| crystal | space group | theory | remark | highest zone-center phonon [cm-1] | measured |
|---|---|---|---|---|---|
| Li4Mn3Fe(BO3)4 | P1 | r2SCAN+U | without LO-TO splitting | 1268 | - |
| gamma-Ge₃N₄ | Fd3̄m | r²SCAN | without LO-TO splitting | 853 | highest zone-centre phonon = 856 cm⁻¹ (powder, Raman spectroscopy) |
| CdNpO₄ (cadmium neptunium oxide) | Cmmm | r²SCAN | without LO-TO splitting | 710 | - |
| Si2(CN2)N2 | Aea2 | HSE | without LO-TO splitting | 2354 | - |
| LiNiPO4 | Pnma | r2SCAN+U | without LO-TO splitting | 1139 | - |
| K2CuNbS4 | Fddd | HSEsol | without LO-TO splitting | 468 | - |
| MgSnO3 | R3c | r²SCAN | without LO-TO splitting | 699 | - |
| α-Ga₂O₃ | R3̄c | r2SCANh | without LO-TO splitting | 716 | Ga2O3 (corundum, R-3c): highest zone-centre phonon = 686.7 cm⁻¹ (film, Raman scattering) |
| Mg₂NiWO₆ (magnesium nickel tungsten oxide) | R3 | r2SCAN+U+rVV10 | without LO-TO splitting | 820 | - |
| half-Heusler YPtSb | - | r²SCAN | without LO-TO splitting | 184 | - |
| gittinsite (CaZrSi₂O₇) | - | r2SCAN+rVV10 | without LO-TO splitting | 1040 | - |
| V2As24O41 | P222 | r²SCAN | without LO-TO splitting | 824 | - |